Task: estimate the r²SCAN+rVV10 result for trigonal Cr<sub>3</sub>HfV<sub>2</sub>Te<sub>6</sub> (P-31m, No. 162).
Answer: maximum local magnetic moment 3.98 Bohr magnetons, magnetization 0.33 T, abs(P(E<sub>F</sub>)) 100 % and energy change from FM to the most stable non-FM ordering -83 meV per magnetic atom

Task: estimate the r2SCAN meta-GGA result for Hf3V8Cr (P3m1) (remark: the magnetic order is undecided).
Answer: maximum local magnetic moment 3.18 Bohr magnetons, magnetization 0.00 T and abs(P(E<sub>F</sub>)) 0.00 %

Q: What does r2SCAN meta-GGA give for rhombohedral HfMo<sub>2</sub>Mn (R-3m, No. 166)?
A: The maximum local magnetic moment is 3.02 Bohr magnetons, the magnetization is 0.00 T, the abs(P(E<sub>F</sub>)) is 0.00 % and the energy change from FM to the most stable non-FM ordering is -90 meV per magnetic atom.

Q: What does HSE06 hybrid DFT give for trigonal MnInGaAlO<sub>6</sub> (P3m1, No. 156) (remark: the magnetic order is undecided)?
A: The maximum local magnetic moment is 3.15 Bohr magnetons and the magnetization is 0.15 T.

In the lab, Ni0.5Pt0.5 (alloy, Fm-3m) shows an ordered moment of 0.28 μB (for Ni, magnetic diffuse neutron scattering) and a saturation moment per atom of 0.22 μB (average moment per atom).
Task: estimate the OFR2 result for L10 NiPt.
Answer: maximum local magnetic moment 0.77 Bohr magnetons, magnetization 0.48 T, abs(P(E<sub>F</sub>)) 57 % and energy change from FM to the most stable non-FM ordering 31 meV per magnetic atom

Task: estimate the r²SCAN+U result for NaV4O8 (Cm).
Answer: maximum local magnetic moment 1.37 Bohr magnetons, magnetization 0.40 T and energy change from FM to the most stable non-FM ordering 4 meV per magnetic atom

Q: What does r²SCAN+rVV10 give for InVTe3 (Pc) (remark: the magnetic order is undecided)?
A: The maximum local magnetic moment is 2.55 Bohr magnetons, the magnetization is 0.00 T, the abs(P(E<sub>F</sub>)) is 100 % and the energy change from FM to the most stable non-FM ordering is -19 meV per magnetic atom.

Task: estimate the r²SCAN+rVV10 result for monoclinic CrIr<sub>2</sub>O<sub>7</sub> (P2<sub>1</sub>/c, No. 14) (remark: the magnetic order is undecided).
Answer: maximum local magnetic moment 1.34 Bohr magnetons, magnetization 0.00 T, abs(P(E<sub>F</sub>)) 0.00 % and energy change from FM to the most stable non-FM ordering -3 meV per magnetic atom

Q: What does r2SCAN meta-GGA give for tetragonal Na<sub>2</sub>AgSiO<sub>4</sub> (P4/nmm, No. 129)?
A: The maximum local magnetic moment is 0.35 Bohr magnetons, the magnetization is 0.00 T and the energy change from FM to the most stable non-FM ordering is -55 meV per magnetic atom.

Task: estimate the HSE06 hybrid DFT result for orthorhombic MgOs<sub>2</sub>O<sub>6</sub> (Pnn2, No. 34).
Answer: maximum local magnetic moment 1.29 Bohr magnetons and magnetization 0.00 T

Task: estimate the r2SCAN meta-GGA result for orthorhombic Mn<sub>4</sub>Pt<sub>2</sub>Si (Pmmm, No. 47).
Answer: maximum local magnetic moment 3.99 Bohr magnetons, magnetization 0.00 T, abs(P(E<sub>F</sub>)) 0.00 % and energy change from FM to the most stable non-FM ordering -118 meV per magnetic atom

Task: estimate the r2SCAN meta-GGA result for tetragonal Fe<sub>2</sub>ZnGa (P4/mmm, No. 123).
Answer: maximum local magnetic moment 2.77 Bohr magnetons, magnetization 0.00 T, abs(P(E<sub>F</sub>)) 0.00 % and energy change from FM to the most stable non-FM ordering -38 meV per magnetic atom

Task: estimate the r²SCAN+rVV10 result for monoclinic LuNiGa<sub>2</sub>S<sub>5</sub> (Pc, No. 7).
Answer: maximum local magnetic moment 0.71 Bohr magnetons, magnetization 0.00 T, abs(P(E<sub>F</sub>)) 0.00 % and energy change from FM to the most stable non-FM ordering -19.3 meV per magnetic atom

Task: estimate the r2SCAN meta-GGA result for tetragonal Cr<sub>6</sub>PdGa<sub>4</sub> (I4/mmm, No. 139).
Answer: maximum local magnetic moment 2.67 Bohr magnetons, magnetization 0.00 T, abs(P(E<sub>F</sub>)) 0.00 % and energy change from FM to the most stable non-FM ordering -264 meV per magnetic atom

Q: What does r2SCAN meta-GGA give for tetragonal Ba<sub>2</sub>Fe<sub>3</sub>IrAs<sub>4</sub> (P4/nmm, No. 129)?
A: The maximum local magnetic moment is 2.98 Bohr magnetons, the magnetization is 0.00 T, the abs(P(E<sub>F</sub>)) is 0.00 % and the energy change from FM to the most stable non-FM ordering is -189 meV per magnetic atom.

Q: What does r²SCAN+U give for monoclinic CrTc<sub>2</sub>O<sub>2</sub>F<sub>7</sub> (C2/c, No. 15)?
A: The maximum local magnetic moment is 2.43 Bohr magnetons, the magnetization is 0.00 T and the energy change from FM to the most stable non-FM ordering is -247 meV per magnetic atom.

Q: What does r2SCAN meta-GGA give for hexagonal Ni<sub>6</sub>Ir (P6<sub>3</sub>/m, No. 176)?
A: The maximum local magnetic moment is 0.84 Bohr magnetons, the magnetization is 0.81 T, the abs(P(E<sub>F</sub>)) is 76 % and the energy change from FM to the most stable non-FM ordering is 51 meV per magnetic atom.

Q: What does r²SCAN+rVV10 give for tetragonal NbFe<sub>2</sub> (I4/mmm, No. 139)?
A: The maximum local magnetic moment is 2.44 Bohr magnetons, the magnetization is 1.06 T, the abs(P(E<sub>F</sub>)) is 1 % and the energy change from FM to the most stable non-FM ordering is 39.1 meV per magnetic atom.

Q: What does r2SCAN meta-GGA give for monoclinic V<sub>2</sub>ZnSi<sub>3</sub> (C2, No. 5)?
A: The maximum local magnetic moment is 0.52 Bohr magnetons, the magnetization is 0.02 T and the abs(P(E<sub>F</sub>)) is 6 %.

Q: What does r2SCAN meta-GGA give for Ti3MnFe2N (F-43m)?
A: The maximum local magnetic moment is 2.67 Bohr magnetons, the magnetization is 0.63 T, the abs(P(E<sub>F</sub>)) is 27 % and the energy change from FM to the most stable non-FM ordering is 47 meV per magnetic atom.

Task: estimate the r²SCAN+rVV10 result for trigonal LaMg<sub>2</sub>MnGaP<sub>4</sub> (P3, No. 143).
Answer: maximum local magnetic moment 3.87 Bohr magnetons, magnetization 0.00 T and energy change from FM to the most stable non-FM ordering -350 meV per magnetic atom

Q: What does r2SCAN meta-GGA give for MnHf2TaN5 (Cmc21)?
A: The maximum local magnetic moment is 3.80 Bohr magnetons, the magnetization is 0.00 T and the energy change from FM to the most stable non-FM ordering is -45 meV per magnetic atom.

Q: What does r²SCAN+rVV10 give for orthorhombic CoInIrS<sub>4</sub> (Imma, No. 74) (remark: the magnetic order is undecided)?
A: The maximum local magnetic moment is 1.00 Bohr magnetons, the magnetization is 0.00 T, the abs(P(E<sub>F</sub>)) is 0.00 % and the energy change from FM to the most stable non-FM ordering is -2 meV per magnetic atom.

Q: What does r2SCAN meta-GGA give for KNaRuO4 (Pna21)?
A: The maximum local magnetic moment is 0.82 Bohr magnetons, the magnetization is 0.00 T and the energy change from FM to the most stable non-FM ordering is -31 meV per magnetic atom.

Q: What does r2SCAN meta-GGA give for orthorhombic AgRuTaO<sub>5</sub> (Pca2<sub>1</sub>, No. 29)?
A: The maximum local magnetic moment is 0.98 Bohr magnetons, the magnetization is 0.00 T and the energy change from FM to the most stable non-FM ordering is -84 meV per magnetic atom.

Q: What does r²SCAN+U give for monoclinic KNiO<sub>2</sub> (P2<sub>1</sub>/c, No. 14) (remark: the magnetic order is undecided)?
A: The maximum local magnetic moment is 1.05 Bohr magnetons, the magnetization is 0.00 T and the energy change from FM to the most stable non-FM ordering is -0.4 meV per magnetic atom.

Q: What does r2SCAN meta-GGA give for Na3AlRu2Si2O12 (I41/acd)?
A: The maximum local magnetic moment is 1.51 Bohr magnetons, the magnetization is 0.00 T and the energy change from FM to the most stable non-FM ordering is -50 meV per magnetic atom.

Task: estimate the r²SCAN+rVV10 result for monoclinic Mn<sub>2</sub>PdBi<sub>2</sub> (C2/m, No. 12).
Answer: maximum local magnetic moment 4.03 Bohr magnetons, magnetization 0.88 T, abs(P(E<sub>F</sub>)) 34 % and energy change from FM to the most stable non-FM ordering 13 meV per magnetic atom

Q: What does r²SCAN+rVV10 give for monoclinic Sc<sub>2</sub>MnAlBi (P2<sub>1</sub>, No. 4)?
A: The maximum local magnetic moment is 3.52 Bohr magnetons, the magnetization is 0.00 T and the abs(P(E<sub>F</sub>)) is 0.00 %.

Task: estimate the HSE06 hybrid DFT result for monoclinic Cs<sub>4</sub>MnFe<sub>3</sub>O<sub>8</sub> (P2<sub>1</sub>/m, No. 11).
Answer: maximum local magnetic moment 3.72 Bohr magnetons, magnetization 0.00 T and energy change from FM to the most stable non-FM ordering -230 meV per magnetic atom

Task: estimate the HSEsol result for trigonal Zn<sub>2</sub>NiO<sub>3</sub> (P-3m1, No. 164) (remark: the magnetic order is undecided).
Answer: maximum local magnetic moment 1.69 Bohr magnetons and magnetization 0.00 T

Q: What does r2SCAN meta-GGA give for tetragonal Co<sub>3</sub>PdCu<sub>4</sub>Be<sub>2</sub> (P4/mmm, No. 123)?
A: The maximum local magnetic moment is 1.60 Bohr magnetons, the magnetization is 0.00 T, the abs(P(E<sub>F</sub>)) is 0.00 % and the energy change from FM to the most stable non-FM ordering is -17 meV per magnetic atom.